First-principles data

1. Al2ScYO6 (#164), (10-10)-plane biaxial strain: +1.2%: r²SCAN volume per atom 11.2 Å^3/atom
2. TiLi8O6 (#185): MACE-MPA-0+D3(BJ) (machine-learned potential) volume per atom 9.5 Å^3/atom
3. Nb2TaN3 (#8): PET-MAD-S 1.6 (machine-learned potential) volume per atom 10.9 Å^3/atom
4. NaAg2 (Fd-3m): PBE volume per atom 21.8 Å^3/atom [observed: volume 20.72 Å³/atom (diffraction)]
5. AlAgTe2 (#164): PET-OMat-S (machine-learned potential) volume per atom 25.5 Å^3/atom [observed: AlAgTe2 (I-42d): volume 29.31 Å³/atom (diffraction)]
6. ordered W0.5Mo0.5 (#10): PET-OMAD-S (machine-learned potential) volume per atom 15.5 Å^3/atom
7. CuNi2Co (#160): PET-OMat-S (machine-learned potential) volume per atom 11.0 Å^3/atom
8. rock-salt CaS (#225): PBEsol volume per atom 22.4 Å^3/atom [observed: volume 23.03 Å³/atom (diffraction)]
9. VTiTa2C4 (#10), (001)-plane biaxial strain: +3%: MACE-MPA-0 (machine-learned potential) volume per atom 10.8 Å^3/atom
10. Mg2CdHgTe4 (Cm), -1.5% biaxial strain in the (001) plane: RPBE volume per atom 36.6 Å^3/atom
11. TaMo2CrN4 (P3m1), at 3 GPa: r²SCAN (remark: doubtful) volume per atom 9.7 Å^3/atom
12. Co2Mo (#227), +1.5% uniaxial strain parallel to [001]: PBEsol volume per atom 11.8 Å^3/atom
13. ordered Si0.75Sn0.25 (#225): WC volume per atom 18.0 Å^3/atom
14. HfSrCO (#156): PBEsol volume per atom 18.3 Å^3/atom
15. SnZnS2 (R-3m): LDA volume per atom 23.1 Å^3/atom
16. Te3MoO12 (#148): PET-OMat-S (machine-learned potential) volume per atom 12.7 Å^3/atom